Simulation summary

Task: estimate the r²SCAN+rVV10 result for L12 TiIr3 [Pm-3m].
Answer: volume per atom 14.2 Å^3/atom
Measurements on TiIr3 (Pm-3m) find a volume of 14.36 Å³/atom (diffraction).

Task: estimate the HSE06 hybrid DFT result for Ti2VSi2 [P4/mbm] (+1% uniaxial strain along [110]).
Answer: volume per atom 14.3 Å^3/atom

Q: What does r2SCAN meta-GGA give for SnZnPb2Se4 [R-3m, No. 166]?
A: The volume per atom is 26.0 Å^3/atom.

Q: What does PBEsol+D3 give for monoclinic NO2 [P21/c] (at 2 GPa)?
A: The volume per atom is 10.9 Å^3/atom.
When NO2 (P21/c) at ambient pressure is measured, the volume is 13.54 Å³/atom (228 K, diffraction).

Task: estimate the HSE06 hybrid DFT result for LaSc2NO2 [P-3m1].
Answer: volume per atom 12.8 Å^3/atom

Task: estimate the PET-OMat-S (machine-learned potential) result for GaPtCoTi [I-4m2, No. 119] (at a pressure of 4 GPa).
Answer: volume per atom 13.6 Å^3/atom

Q: What does r2SCAN meta-GGA give for IrRu7 [Fmm2, No. 42]?
A: The volume per atom is 13.6 Å^3/atom.

Task: estimate the r2SCAN meta-GGA result for Au2TiNb2 [I4/mmm, No. 139].
Answer: volume per atom 17.4 Å^3/atom

Q: What does HSE06 hybrid DFT give for Bi4YLa3 [Cmmm, No. 65]?
A: The volume per atom is 35.2 Å^3/atom.

Task: estimate the DFT (PBEsol) result for LaInO3 [P63/mmc] (-1.2% biaxial strain in the (0001) plane).
Answer: volume per atom 15.3 Å^3/atom
Experimentally, unstrained LaInO3 (Pnma) has a volume of 13.97 Å³/atom (295 K, diffraction).

Task: estimate the HSE06 hybrid DFT result for Co5Pt [Cmmm].
Answer: volume per atom 12.6 Å^3/atom

Task: estimate the rVV10 result for VTa5Se4 [Cmmm, No. 65].
Answer: volume per atom 19.7 Å^3/atom

Task: estimate the PET-OMAD-S (machine-learned potential) result for Mg2VAs3 [Cmc21].
Answer: volume per atom 24.8 Å^3/atom

Task: estimate the HSE06 hybrid DFT result for Hf2ZrVN4 [P4mm] (remark: not the ground state; doubtful).
Answer: volume per atom 11.3 Å^3/atom

Q: What does OFR2 give for CdPt5P [P4/mmm, No. 123]?
A: The volume per atom is 15.6 Å^3/atom.

Task: estimate the OFR2 result for InCo2Ti [Fm-3m, No. 225].
Answer: volume per atom 13.5 Å^3/atom

Task: estimate the DFT (PBEsol) result for SnCsSbBr6 [P312, No. 149].
Answer: volume per atom 42.2 Å^3/atom

Q: What does DFT (PBEsol) give for LuCuO2 [R-3m] (-1% biaxial strain in the (10-10) plane)?
A: The volume per atom is 14.1 Å^3/atom.

Q: What does r²SCAN+D3(BJ)-ATM give for AlV2 [Cmcm, No. 63]?
A: The volume per atom is 13.7 Å^3/atom.

Q: What does HISS give for Sn3InAgAu [Pmm2, No. 25]?
A: The volume per atom is 24.8 Å^3/atom.

Task: estimate the DFT (PBEsol) result for tricalcium dinitride (Ca3N2) [P-3m1, No. 164].
Answer: volume per atom 16.9 Å^3/atom

Q: What does r2SCAN meta-GGA give for CuBa2O3 [Immm, No. 71] (-0.75% (001) biaxial strain)?
A: The volume per atom is 16.9 Å^3/atom.

Q: What does PET-OMat-S (machine-learned potential) give for CdLa2O2 [I4/mmm, No. 139]?
A: The volume per atom is 23.1 Å^3/atom.

Q: What does r²SCAN+rVV10 give for Ti3ReCo2 [P4/mmm]?
A: The volume per atom is 13.6 Å^3/atom.

Q: What does DFT-LDA give for zinc-blende CdTe [F-43m] (-2% biaxial strain in the (110) plane)?
A: The volume per atom is 32.9 Å^3/atom.
When unstrained CdTe (F-43m) is measured, the volume is 34.01 Å³/atom (diffraction).

Q: What does DFT (PBEsol) give for Au2ScInSi2 [P-6m2, No. 187]?
A: The volume per atom is 17.9 Å^3/atom.

Q: What does HSE06+D3(BJ) give for PtHf3Se8 [P-3m1, No. 164] (+1.6% (0001) biaxial strain)?
A: The volume per atom is 23.3 Å^3/atom.

Task: estimate the DFT (PBEsol) result for In2ZnS2Se2 [C2, No. 5].
Answer: volume per atom 25.0 Å^3/atom

Task: estimate the r2SCAN meta-GGA result for TiZr [P-3m1, No. 164] (superlattice period 2 + 2).
Answer: volume per atom 20.4 Å^3/atom

Task: estimate the DFT (PBEsol) result for Al2SiO5 [Pnnm].
Answer: volume per atom 10.8 Å^3/atom
In the lab, it shows a volume of 10.69 Å³/atom (diffraction).

Task: estimate the HSE06 hybrid DFT result for ZnBaAsH [P3m1, No. 156].
Answer: volume per atom 20.7 Å^3/atom

Task: estimate the HSE06 hybrid DFT result for wurtzite indium(III) antimonide [P6_3mc, No. 186].
Answer: volume per atom 35.0 Å^3/atom
Measurements on InSb (F-43m) find a volume of 33.85 Å³/atom (diffraction).